DFT results

Task: estimate the PBEsol result for tetragonal As1 Cr2 (space group P4/nmm) (remark: doubtful).
Answer: density of electronic states g(E) within roughly 0.4 eV on either side of the Fermi level 0.867 states/eV per atom and max. atomic spin moment ms 1.624 μ_B
When As1 Cr2 (P4/nmm) is measured, the ordered moment is 1.34 μB (for Cr, the larger of two sites' moments, by neutron diffraction, on single crystals and powders).

Q: What does PBEsol give for trigonal As2 Ga3 In3 N4 (space group P3m1)?
A: The density of electronic states g(E) within roughly 0.4 eV on either side of the Fermi level is 0.162 states/eV per atom.

Task: estimate the PBEsol result for tetragonal Mn1 Ni1 (space group P4/mmm) (+0.75% uniaxial strain along [001]) (remark: doubtful).
Answer: density of electronic states g(E) within roughly 0.4 eV on either side of the Fermi level 0.949 states/eV per atom

Task: estimate the SCAN result for monoclinic Cr1 Hf3 N7 Nb3 (space group Cm).
Answer: density of electronic states g(E) within roughly 0.4 eV on either side of the Fermi level 0.231 states/eV per atom

Q: What does PBE give for Sc5TiN6 (space group P-3m1)?
A: The density of electronic states g(E) within roughly 0.4 eV on either side of the Fermi level is 0.148 states/eV per atom.

Q: What does PBE give for cubic Bi3 Sr4 (space group I4̄3d) (+2.4% uniaxial strain along [111], other dimensions held) (remark: doubtful)?
A: The density of electronic states g(E) within roughly 0.4 eV on either side of the Fermi level is 0.564 states/eV per atom.

Task: estimate the optB88-vdW result for monoclinic N6 Ti1 Zr5 (space group C2/m).
Answer: density of electronic states g(E) within roughly 0.4 eV on either side of the Fermi level 0.380 states/eV per atom

Task: estimate the LDA result for hexagonal Mg₂Ni (space group P6₂22) (+2.4% biaxial strain in the (11-20) plane, other dimensions held).
Answer: density of electronic states g(E) within roughly 0.4 eV on either side of the Fermi level 0.533 states/eV per atom